Calculated properties

Experimentally, CoV2O6 (C2/m) has an ordered moment of 4.77 μB (for Co, 4 K, neutron powder diffraction). Within DFT-PBEsol, CoV2O6 (C2/m) is found to have a highest spin moment of any atom of 2.320 Bohr magnetons.

Cd2MnSeTe2 (Imm2) (-1% biaxial strain in the (001) plane) was studied in DFT-HSE06, where its highest spin moment of any atom equals 4.469 Bohr magnetons.

VWN₂Se₂ (P4/mmm, tetragonal) (+3% biaxial strain in the (001) plane) was studied in PBE+D3(BJ), where its highest spin moment of any atom equals 1.110 Bohr magnetons, its strain energy per atom equals 42.55 meV/atom and its avg. in-plane stress (+ = tension) equals 15.35 GPa.

Within DFT-PBEsol, TiRuO₄ (Pmn2₁, orthorhombic) is found to have a highest spin moment of any atom of 0.038 Bohr magnetons.

Within LDA+U, La₂FeGaO₆ (R-3, rhombohedral) (remark: not the ground state) is found to have a highest spin moment of any atom of 4.305 Bohr magnetons.

Within PBE+U, Gd₂Fe₁₇C₃ (R-3m, rhombohedral) is found to have a highest spin moment of any atom of 7.010 Bohr magnetons.

YBiCr₂O₆ (R3, rhombohedral) (on the lattice of BiSbCr2O6) was studied in DFT-r2SCAN, where its highest spin moment of any atom equals 2.910 Bohr magnetons.

Within revPBE, TiWNi₂ (P4/mmm, tetragonal) (remark: doubtful) is found to have a highest spin moment of any atom of 0.000 Bohr magnetons.

Within LAK, AgCrO₂ (silver chromite) (C2/m, monoclinic) is found to have a highest spin moment of any atom of 2.815 Bohr magnetons.

NaFeSn₂O₆ (C2/c, monoclinic) (+1.6% biaxial strain in the (001) plane, other dimensions held) was studied in DFT-PBEsol (remark: not the ground state), where its highest spin moment of any atom equals 3.978 Bohr magnetons, its strain energy per atom equals 3.072 meV/atom and its avg. in-plane stress (+ = tension) equals 2.527 GPa.

Within PBE+U, GdMnGe₂O₇ (Cmme, orthorhombic) is found to have a highest spin moment of any atom of 6.840 Bohr magnetons.

As measured, NiBr2 (R-3m) has an ordered moment of 2 μB (CdCl2 type, for Ni). Within DFT (LDA), NiBr₂ (nickel dibromide) (R-3m, rhombohedral) is found to have a highest spin moment of any atom of 1.254 Bohr magnetons.

Within PW91+U, Sr₂MnTeO₆ (I4/m, tetragonal) (remark: not the ground state) is found to have a highest spin moment of any atom of 4.547 Bohr magnetons.

Within DFT-HSE06, Ba₂TiRuO₆ (P4/mmm, tetragonal) (+1.5% biaxial strain in the (100) plane) (remark: doubtful) is found to have a highest spin moment of any atom of 0.090 Bohr magnetons.

Within DFT-PBEsol, Rb₄CrPtF₁₂ (R-3m, rhombohedral) (on the lattice of K4CrPtF12) is found to have a highest spin moment of any atom of 2.045 Bohr magnetons.

Within DFT-PBE, Sc2VRhSi3 (Pnma) is found to have a highest spin moment of any atom of 0.000 Bohr magnetons.